In experiments on ZnO (P63mc), the electron mass is 0.24 mₑ. When wurtzite zinc monoxide (P6_3mc, no. 186) is calculated with WC, the mean electron effective mass is 0.15 electron masses.
We ran PBEsol on Ni3Hf2S2 (R-3m, no. 166) and found that its volume is 14.2 Å³ per atom.
Measurements on unstrained GaAs (F-43m) find a volume of 22.59 Å³/atom (diffraction). We ran MS2 on zinc-blende gallium monoarsenide (F-43m, no. 216) ((001) plane strained biaxially by -4.5%) and found that its volume is 21.4 Å³ per atom.
We ran LDA on CdHgS2 (P3m1) (remark: doubtful: the gap is so narrow that the bands may be crossed or inverted) and found that its calculated smallest direct gap is 0.116 eV.
Experimentally, unstrained SiC (P63mc) has a volume of 10.34 Å³/atom (diffraction). We ran PBEsol on wurtzite carborundum ((10-10) plane strained biaxially by +1%) and found that its volume is 10.5 Å³ per atom.
In experiments on TiO2 (anatase, I41/amd) at ambient pressure, the hole mass is 0.8 m_e. When anatase TiO2 (I41/amd) (at 7.5 GPa) is calculated with revPBE, the hole mass (harmonic mean over directions) is 1.430 m_e.
Measurements on unstrained NbC (Fm-3m) find a volume of 11.16 Å³/atom (diffraction). We ran PBEsol on cubic niobium(IV) carbide ((001) plane strained biaxially by +1.6%) and found that its volume is 11.3 Å³ per atom.
When TiC (Fm-3m) is measured, the bulk modulus is 242 GPa (cubic, polycrystal, 293 K). When cubic titanium(IV) carbide is calculated with optB88-vdW, the bulk modulus is 254 GPa.
In the lab, Al0.5In0.5N (alloy, wurtzite, P63mc) shows an optical gap of 2.56 eV (film, sputtered on sapphire, degenerate n-type 10^20-10^21 cm-3, Burstein-Moss shifted). When InAlN2 (P3m1, no. 156) is calculated with GW (G₀W₀@PBE), the calculated smallest direct gap is 1.661 eV.
When LiGa3 (Pm-3m, no. 221) (using the ScGa3 cell parameters) is calculated with LDA, the density of states within about 0.2 eV of the Fermi level is 0.359 states/eV per atom and the mean Fermi velocity is 12.07 10⁵ m/s.
When unstrained BN (F-43m) is measured, the volume is 5.91 Å³/atom (diffraction). When w-boron nitride (P6_3mc, no. 186) ((10-10) plane strained biaxially by -1%) is calculated with non-SCC DFTB (tight binding), the volume is 6.3 Å³ per atom.
When RuMo3N4 (P-6m2, no. 187) (using the TaMo3N4 cell parameters) is calculated with r²SCAN, the mean distance to the nearest neighbour is 2.116 Å and the mean distance from the Ru site to its 6 nearest neighbours is 2.284 Å.